First-principles data

Within DFT (PBE), a (100) slab of ordered Zr0.5Ti0.5O2 (C2/m, no. 12) (15.6-Å-thick slab) is found to have a ⟨d_NN⟩ of 1.950 Å, a separation of the film's two opposite outermost atomic planes of 13.89 Å and a smallest interatomic separation of 1.807 Å.

In substituting for Si (site 2 of 2) in 4H-SiC (P63mc) (1 in 16) was studied in PET-OMat-S (machine-learned potential), where its substitutional energy equals 4.26 eV.

B1 cadmium sulfide was studied in MACE-MPA-0 (machine-learned potential), where its mean atomic volume equals 20.9 Å³ per atom. In the lab, CdS (F-43m) shows a volume of 24.81 Å³/atom (diffraction).

Within SevenNet-l3i5 (machine-learned potential), Ti3Nb3Al2C4 (P-3m1) is found to have a bulk elastic modulus of 177 GPa.

MgZr2O5 (magnesium zirconium oxide) (Cmcm, no. 63) was studied in DFT (PBEsol), where its calculated minimum direct band gap equals 4.452 eV.

Within HSEsol, ordered ZnS0.6Se0.4 (C2, no. 5) is found to have a calculated band gap of 2.87 eV.

A (111) slab of cubic cadmium fluoride (19.0-Å-thick slab) was studied in HSE06@PBE, where its calculated minimum direct band gap equals 5.283 eV. Measurements on bulk CdF2 (Fm-3m) find a smallest direct gap of 8.7 eV.

A sheet of alpha-SnO (P4/nmm) (4 layers) was studied in PBE+D3(BJ), where its calculated band gap equals 0.28 eV. As measured, SnO (P4/nmm) has an optical gap of 4.2 eV (nanostructure, 1 layer, electron energy-loss onset).

Within DFT (PBE), WP2 (C2/m) is found to have a ΔH_f of -0.38 eV per atom.

Ge_Ga (site 2 of 2) in ordered Ga0.75Al0.25As (P-42m, no. 111) ((001)-oriented, in-plane biaxial strain of -1.2%, 1 of 12 sites doped) was studied in WC, where its substitutional energy equals 1.36 eV.

A (11-20) slab of ordered Sn0.25Si0.75 (R3m, no. 160) (H-terminated 6.1 Å slab) was studied in DFT-LDA, where its electron affinity equals 3.58 eV.

V_Pb^{0} in a sheet of Sn3PbO4 (tin lead oxide) (32 atoms per supercell) was studied in DFT (PBEsol) (remark: doubtful), where its electron affinity equals 4.36 eV.